Q: What does LDA give for the (11-20) surface of CdZrCSe (P3m1) (6.0 Å film)?
A: The electron affinity (EA) is 2.40 eV.

Q: What does PBEsol give for V_Nb^0 in TaNbC2 (Pmma) (32-atom cell)?
A: The average outward displacement of the defect's nearest neighbors is 0.011 Å and the maximum host-atom displacement Δr_max is 0.084 Å.

Task: estimate the PBEsol result for V_Al^0 (site 1 of 3) in ScGa2Al3N6 (Cm) (36-atom cell).
Answer: calculated widest DOS gap near the Fermi level E_F 2.279 eV and calculated gap between the highest occupied and lowest unoccupied levels 0.277 eV

Q: What does PBE give for the D019 MgCd3 (0001) surface (10.1 Å film)?
A: The γ_surf is 0.35 J/m2.

Q: What does PBEsol give for the BaTlSiH (11-20) surface (P3m1) (9.0 Å film)?
A: The VBM depth below vacuum is 3.79 eV.

Q: What does r2SCAN give for the zinc-blende SiGe (110) surface (9.9 Å film, hydrogen-capped) (remark: doubtful: it includes the strain energy of another functional's geometry)?
A: The surface formation energy with respect to the bulk and H2 molecules is 0.231 J/m2.

Q: What does HSE06@PBE give for monoclinic gallium(III) sulfide?
A: The calculated min. direct gap is 2.601 eV.
Experimentally, Ga2S3 (Cc) has a band gap of 3.05 eV (monoclinic, single crystal, 300 K, thermoreflectance).

Q: What does LDA give for Sr2ZrSnO6 (Fm-3m)?
A: The bulk modulus B_0 is 175 GPa.

Task: estimate the PBE result for Mg2Zn2S3Te (Amm2).
Answer: polycrystalline P-wave velocity 4.856 km s⁻¹, transverse acoustic velocity v_T in polycrystalline form 2.510 km s⁻¹ and Debye temperature from elastic constants 290.1 K

Task: estimate the r2SCAN result for KNa3Ag8S6 (Cm).
Answer: average bond length from K to its 13 closest atoms 3.408 Å and average bond length from Na to its 13 closest atoms 3.318 Å

Q: What does PET-OMAD-S (machine-learned potential) give for Ge3Si (R-3m)?
A: The mean atomic volume is 22.0 Å³/atom.

Task: estimate the HSE06@PBE result for an ultrathin sheet of GaS (gallium(II) sulfide) (R-3m) (1 layer).
Answer: calculated min. direct gap 3.538 eV
In the lab, GaS (3-layer polytype, R-3m) shows a band gap of 2.55 eV (film, room-temperature photoluminescence).

Q: What does PET-OMAD-S (machine-learned potential) give for AuIn2Sb2 (P2/c) (remark: without LO-TO splitting)?
A: The top zone-centre optical mode is 144 cm⁻¹.

Q: What does PBEsol give for the TiIrSi2 (110) surface (Pmc21) (8.9 Å film)?
A: The N(E) within ~0.2 eV of E_F is 0.460 states/eV per atom.

Task: estimate the PBEsol result for Cd substituting for Al (site 1 of 2) in ScIn2Al2N5 (R3m) (16.7% Cd) (remark: doubtful: the moment doesn't fit the electron count, so bands are partly filled on this k-mesh).
Answer: net μ_spin per cell 0.607 Bohr magnetons and maximum local spin moment 0.091 Bohr magnetons

Q: What does LDA give for C54 TiSi2 (Fddd)?
A: The N(E) within ~0.2 eV of E_F is 0.353 states/eV per atom.

Task: estimate the r2SCAN result for the Cr3TaCN3 (11-20) surface (P3m1) (5.5 Å film) (remark: doubtful).
Answer: WF 4.14 eV

Task: estimate the PBEsol result for Mg4Cr4P4BrCl3 (Imm2).
Answer: net magnetic moment μ 1.00 Bohr magnetons per atom

Task: estimate the SevenNet-l3i5 (machine-learned potential) result for the Sr2FeH6 (111) surface (Fm-3m) (8.6 Å film).
Answer: γ_surf 0.25 J/m2

Q: What does revPBE give for Na2CdSnSe4 (C2/m) (remark: doubtful: the gap is so narrow that the bands may be inverted)?
A: The hole eff. mass (directional harmonic avg.) is 0.746 m0.

Task: estimate the PBEsol result for Sb_Ta in θ-tantalum nitride (1 in 18).
Answer: N(E) within ~0.4 eV of E_F 0.062 states/eV per atom

Q: What does PBEsol give for the (010) surface of TiNiGe2 (Pmn21) (11.5 Å film)?
A: The WF is 4.06 eV.

Task: estimate the PBE result for As_C in a sheet of C (carbon) (1 in 32) (remark: doubtful).
Answer: electron affinity (EA) 4.15 eV

Task: estimate the LDA result for B substituting for Ge in BeGeS3 (R3m) (1 in 7).
Answer: net μ_spin per cell 0.996 Bohr magnetons and maximum local spin moment 0.138 Bohr magnetons